First-principles data

| Crystal | Symmetry | Method | K_0 [GPa] | experimental value |
|---|---|---|---|---|
| In8SbAs7 | F-43m | r²SCAN+rVV10 | 58 | - |
| trigonal GST-147 | - | r²SCAN+D4 | 31 | - |
| La2ZrO5 | Pnma | r²SCAN | 120 | - |
| B1 tantalum carbide | - | r²SCAN | 341 | bulk modulus 330 GPa (298 K, isothermal) |
| Pr3NiTe | Cmcm | r²SCAN | 49 | - |
| zinc blende indium phosphide | - | r²SCAN+rVV10 | 71 | bulk modulus 71.1 GPa |
| Cu23Ag17 | P1 | r²SCAN | 127 | - |
| ordered MgTe0.5Se0.5 | R3m | r²SCAN+rVV10 | 43 | - |
| Tm2Co2Al | Immm | r²SCAN | 94 | - |
| SrCa2O3 | Immm | r²SCAN | 107 | - |
| MgGaAlTe4 | I-4 | r²SCAN | 30 | - |
| HfMoTc2 | Fm-3m | r²SCAN | 247 | - |
| Sc6Os7Al16 | Fm-3m | r²SCAN | 152 | - |
| SrPtGa | P2_13 | r²SCAN | 64 | - |
| TiP (titanium phosphide) | P6_3/mmc | r²SCAN | 146 | - |
| NaUN2 | R-3m | r²SCAN | 99 | - |